DFT results

| Formula | Space group | System | Functional | Remark | Result | observed |
|---|---|---|---|---|---|---|
| Cl6 Rb2 S1 | Fm-3m | uniaxially strained by +1% along [111] | r2SCAN | - | theoretical smallest direct gap 2.524 eV | - |
| Ga3AlP3Sb | Amm2 | - | PBEsol | - | formation energy -0.32 eV/atom | - |
| Al1 F6 Li1 Rb2 | P-3m1 | under biaxial strain of -1% in the (11-20) plane | PET-MAD-S 1.6 (machine-learned potential) | - | volume 14.3 Å³/atom | - |
| epsilon-FeSi-type nickel monosilicide | - | uniaxially strained by -1.2% along [001] | HSE06 | without LO-TO splitting | highest zone-center phonon 387 cm-1 | NiSi (Pnma): highest zone-centre phonon = 398 cm⁻¹ (film, Raman scattering at room temperature) |